DFT results

crystal	symmetry	system	method	remark	result	measured
In3AlBi4	P-43m	-	r2SCAN+rVV10	-	energy of formation 0.0 eV per atom	-
Rb2GeF6	P42/mnm	-	r²SCAN	-	volume 23 Å³ per atom	Rb2GeF6 (P63mc): volume 16.35 Å³/atom (diffraction)
Mo2Si2O7	P21/c	-	r2SCAN+U	-	net moment 0.0 μB per atom	-
PdMgTe	F-43m	-	r²SCAN	-	net moment 0.0 μB per atom	-
Mg3TiPd2	Fd-3m	-	r²SCAN	-	energy of formation -0.5 eV per atom	-
Al2MgSe4 spinel	-	-	r2SCAN+rVV10	-	net moment 0.0 μB per atom	-
H4Si5C2O8	I-4	-	r2SCAN+rVV10	-	density 1.64 g/cm³; energy above competing phases 62 meV/atom; cohesive energy 5.74 eV/atom	-
boron nitride (BN)	F-43m	-	r²SCAN	-	density 3.50 g/cm³; energy above competing phases 73 meV/atom; cohesive energy 6.77 eV/atom	density 3.48 g/cm³ (cubic, theoretical full density), cohesive energy 309 kcal/mol (cubic, four-coordinate structure)
MoWZrO7	P1	-	r2SCAN+rVV10	-	density 6.77 g/cm³; energy above competing phases 35 meV/atom; cohesive energy 6.72 eV/atom; states at Fermi level 0.05 per eV per atom	-
RuIrO3	Pm	-	r²SCAN	-	largest atomic moment 0.66 μB; magnetisation 0.05 T; size of the spin polarisation at Fermi level 0.00 %	-
MoTiCrO6	P42nm	double counting: following, kelvin: 600	PBEsol+DMFT at 600 K	-	magnetic ions' share of the states at the poorer edge of the gap by DMFT, taken as 0 if there is no gap or a wide band sets it 66 %	-
SrGe4	R-3m	-	r2SCAN+rVV10	-	density 5.17 g/cm³; energy above competing phases 56 meV/atom; cohesive energy 3.94 eV/atom; states at Fermi level 0.06 per eV per atom	-
NiBTe3	P-1	-	r²SCAN	-	volume 24 Å³ per atom	-
MoZn2SrN4	P41212	-	r²SCAN	-	density 5.54 g/cm³; energy above competing phases 30 meV/atom; cohesive energy 4.27 eV/atom	-
WRuO4	P2/c	-	r2SCAN+rVV10	-	energy of formation -1.7 eV per atom	-
AlPa2C2	Cmcm	-	r²SCAN	-	density 10.13 g/cm³; energy above competing phases 98 meV/atom; cohesive energy 6.72 eV/atom; states at Fermi level 0.57 per eV per atom	-
BiY2SrSe6	P-1	-	r²SCAN	-	density 5.10 g/cm³; energy above competing phases 38 meV/atom; cohesive energy 4.41 eV/atom; states at Fermi level 0.02 per eV per atom	-
Cr2O5P	C2/c	-	r2SCAN+U	-	net moment 0.0 μB per atom	-
BiPd2	C2/m	-	r2SCAN+rVV10	-	energy of formation -0.2 eV per atom	-
Zr4YO9(10-1) surface	P1	-	r²SCAN	may be polar	surface energy 0.9 J/m²	-
Pt2CrTiO6	Pm	-	r2SCAN+U	-	largest atomic moment 2.41 μB; magnetisation 0.00 T; size of the spin polarisation at Fermi level 39 %; lead of parallel spins over the best other order -27 meV per magnetic atom	-
ScAsF8	P-1	-	r2SCAN+rVV10	-	computed least direct gap 6.25 eV	-
LuMgHf2O5N	P21	-	r2SCANh	-	computed least direct gap 5.19 eV; computed band gap with spin-orbit coupling 5.13 eV; density 9.30 g/cm³; energy above competing phases 120 meV/atom	-
WTl2O6	Pbcn	-	HSE	-	computed band gap 2.9 eV	-